Simulation summary

Formula; Space group; Case; Method; Remark; Result; expt.
NiCu; Pm-3m; -; SCAN; -; volume per atom 11 A^3/atom; -
In2Al2PAs3; R3m; +2.25% shear strain between [1-100] and [11-20]; LDA; -; "ΔE vs. the undeformed cell 1.509 meV per atom; shear stress σ_s 0.876 GPa"; -
BaMoO4; Cmcm; -; BEEF-vdW; doubtful: it includes the strain energy of another functional's geometry; heat of formation -2.6 eV/atom; BaMoO4 (I41/a): formation enthalpy -370 kcal/mol (298 K)
Na2LiRhH6; P-3m1; -; PBEsol; without LO-TO splitting; top zone-centre optical mode 1894 cm-1; -
Hg2Zn2Se3Te; R3m; -; PBEsol; -; theoretical bandgap energy 0.0 eV; -
In6PAs5; P-4m2; -; r2SCAN; without LO-TO splitting; top zone-centre optical mode 307 cm-1; -
Ba2Cl5; Ibam; -; PET-MAD-S 1.6 (machine-learned potential); -; heat of formation -2.5 eV/atom; -
V6Mo3MnCr2; Cmmm; -1.2% uniaxial strain along [010]; PBEsol; -; "density of states within about 0.4 eV of the Fermi energy 0.757 states/eV per atom; ΔE vs. the undeformed cell 1.043 meV per atom; uniaxial stress (tension positive) -2.186 GPa"; -
Mg2SiO4; Fd-3m; -2.4% biaxial strain in the (001) plane; PBE0-1/3; -; theoretical minimum direct band gap 8.940 eV; unstrained Mg2SiO4 (forsterite, Pnma): optical gap 7.5 eV (single crystal, onset of absorption, possibly excitonic, band gap may be higher, optical transmission)
Ag2SnSSe2; Cmc2_1; -; r2SCAN; -; heat of formation -0.3 eV/atom; -
C54 TiSi2; Fddd; -1.2% uniaxial strain along [001]; PBEsol; -; "density of states within about 0.2 eV of the Fermi energy 0.360 states/eV per atom; orientationally averaged unscreened plasma frequency 5.177 eV; ρ × λ (directional average) 12.13 10⁻¹⁶ Ω m²; uniaxial stress (tension positive) -4.801 GPa"; unstrained TiSi2 (Fddd): plasma energy 4.2 eV (Drude fit to optical constants)
BeS; P-3m1; -3% biaxial strain in the (0001) plane, other dimensions held; HSE06+D3; -; theoretical bandgap energy 4.5 eV; unstrained BeS (F-43m): band gap 5.5 eV